Calculated properties

We ran DFT-HSE06 on Mg2HgZn2Se5 (space group R3m) and found that its formation energy is -0.96 eV/atom.
We ran SCAN+rVV10 on Sr2CaAg6 (space group P6/mmm) (remark: doubtful: it includes the strain energy of another functional's geometry) and found that its formation energy is -0.26 eV/atom.
When Ca4In2O (space group I41/amd) is calculated with DFT-HSE06 (remark: doubtful: it includes the strain energy of another functional's geometry), the formation energy is -1.14 eV/atom.
When In4GeS3 (space group I4/mmm) is calculated with DFT-PBEsol, the formation energy is -0.37 eV/atom.
When Ti5Ta (space group P-62m) is calculated with PET-OMat-S (machine-learned potential), the formation energy is 0.05 eV/atom.
We ran r2SCAN+SOC on ZrTa3Pt2Ge4 (space group Cm) (remark: doubtful: it includes the strain energy of another functional's geometry) and found that its formation energy is -0.43 eV/atom.
We ran PET-OMat-S (machine-learned potential) on ordered Hf0.25Zr1.75S (space group Cm) and found that its formation energy is -1.07 eV/atom.
We ran DFT-HSE06 on La2YMn4Sn4 (space group Immm) (remark: not the ground state; doubtful: it includes the strain energy of another functional's geometry) and found that its formation energy is -0.52 eV/atom.
We ran r2SCAN+D3(BJ)-ATM on Pd2PtSn2 (space group Cmc21) and found that its formation energy is -0.51 eV/atom.
We ran DFT-PBEsol on Al3ZnSc3Si2 (space group P-62m) and found that its formation energy is -0.61 eV/atom.
When Hf4AlP (space group P4/mcc) is calculated with DFT-HSE06 (remark: doubtful: it includes the strain energy of another functional's geometry), the formation energy is -0.72 eV/atom.
We ran DFT-HSE06 on Zn3Se2Te (space group Cc) and found that its formation energy is -0.77 eV/atom.
We ran DFT-r2SCAN on VTiNb2S5O3 (space group Cm) and found that its formation energy is -1.74 eV/atom.
When Ga3RhCa (space group I4mm) is calculated with OFR2 (remark: doubtful: it includes the strain energy of another functional's geometry), the formation energy is -0.55 eV/atom.
When LiSbS (space group P21/m) is calculated with DFT-r2SCAN, the formation energy is -0.85 eV/atom.
When SrNiO3 (space group P63mc) is calculated with SOGGA (remark: doubtful: it includes the strain energy of another functional's geometry), the formation energy is -1.73 eV/atom.
We ran rev-vdW-DF2 on Hg3SnS4 (space group P-43m) and found that its formation energy is -0.18 eV/atom.
When BiZr (space group P4/nmm) is calculated with DFT-PBEsol, the formation energy is -0.43 eV/atom.
When RuVNb4 (space group Cmmm) is calculated with DFT-r2SCAN, the formation energy is -0.15 eV/atom.
When TiRb2Cl4Br2 (space group I4/mmm) is calculated with DFT-PBEsol, the formation energy is -1.81 eV/atom.
When Zn2HgTe3 (space group I-4m2) is calculated with DFT-HSE06, the formation energy is -0.49 eV/atom.
When Al3V2 (space group Cmcm) is calculated with PET-MAD-S 1.6 (machine-learned potential), the formation energy is -0.15 eV/atom.
We ran PET-OMat-S (machine-learned potential) on Ni3Pd3AgBi (space group Amm2) and found that its formation energy is 0.04 eV/atom.
When Al3Ni2CoZr3 (space group P-62m) is calculated with r2SCAN+rVV10, the formation energy is -0.61 eV/atom.
When In2Bi2Sb2Te9 (space group Cm) is calculated with PET-OMat-S (machine-learned potential) (remark: doubtful: it includes the strain energy of another functional's geometry), the formation energy is -0.19 eV/atom.
We ran BEEF-vdW on Nb3B2 (space group P4/mbm) (remark: doubtful: it includes the strain energy of another functional's geometry) and found that its formation energy is -0.67 eV/atom.
We ran DFT (LDA) on Mo3Nb (space group Fm-3m) (remark: doubtful: it includes the strain energy of another functional's geometry) and found that its formation energy is -0.08 eV/atom.
When HgBa2As2 (space group Cmc21) is calculated with DFT-PBEsol, the formation energy is -0.93 eV/atom.
When Hf4PtS10 (space group C2/m) is calculated with rVV10, the formation energy is -1.42 eV/atom.
We ran LAK on InGa3Al2N6 (space group R3) (remark: doubtful: it includes the strain energy of another functional's geometry) and found that its formation energy is -0.89 eV/atom.
When InPd3 (space group P63/mmc) is calculated with r2SCAN+SOC, the formation energy is -0.48 eV/atom. Experimentally, InPd3 (I4/mmm) has a formation enthalpy of -212.6 kJ/mol (powder, 320 K, liquid-tin solution calorimetry).
We ran DFT-PBEsol on AgMg3Sr4 (space group P4/mmm) and found that its formation energy is -0.10 eV/atom.